Calculated properties

Task: estimate the GGA-PBE result for InBP2 (space group R-3m).
Answer: cell volume per atom 16.2 A^3/atom

Q: What does RPBE give for Li3Ga2 (space group R-3m)?
A: The cell volume per atom is 16.1 A^3/atom.
In the lab, it shows a volume of 15.30 Å³/atom (diffraction).

Q: What does SevenNet-0 (machine-learned potential) give for AuBaAs (space group P$\bar{6}$m2, hexagonal)?
A: The cell volume per atom is 28.4 A^3/atom.

Task: estimate the DFT-LDA result for antifluorite Rb$_{2}$S (space group Fm$\bar{3}$m, cubic).
Answer: cell volume per atom 35.6 A^3/atom
Measurements on it find a volume of 37.31 Å³/atom (diffraction).